## rhombohedral BeCd$_3$Te$_5$Zn (R3m)
r²SCAN0 results
theoretical min. direct gap: 2.749 eV

## Ta2WO8 (Cm), on the lattice of V2WO8
LAK results
theoretical min. direct gap: 2.832 eV

## orthorhombic Al$_2$As$_2$InP (Imm2), at 2 GPa
GGA-PBEsol results
theoretical min. direct gap: 1.615 eV

## LiIrSe2 (R-3m, No. 166), ε_biax = -1.5% in the (11-20) plane
r²SCAN results
theoretical min. direct gap: 1.149 eV

## ScInSe3 (P21/m)
r²SCAN+D3(BJ)+SOC results
theoretical min. direct gap: 1.473 eV

## BaBiO2Cl (Cmcm)
HSEsol results
theoretical min. direct gap: 4.262 eV
lab value: band gap 3.71 eV (powder, UV-vis diffuse reflectance)

## rhombohedral Al$_3$As$_5$BGa (R3m), +1.5% biaxial strain in the (0001) plane, other dimensions held
DD-r²SCANH+SOC results
theoretical min. direct gap: 0.744 eV

## HgZn3SeTe3 (Pmm2), +1.12% shear strain between [100] and [010]
r²SCAN+D3(BJ)-ATM results
theoretical min. direct gap: 0.867 eV

## Sr4CdS5 (I4/mmm)
r²SCAN+D4 results
theoretical min. direct gap: 2.278 eV

## orthorhombic CaS$_2$ (Immm), on the lattice of BaS2
LC-ωPBE results
theoretical min. direct gap: 8.038 eV

## trigonal InMo$_2$O$_8$Rb (P$\bar{3}$m1)
LDA results
theoretical min. direct gap: 4.019 eV

## trigonal In$_2$N$_3$Sc (P$\bar{3}$m1), -2.25% biaxial strain in the (0001) plane
WC results
theoretical min. direct gap: 1.117 eV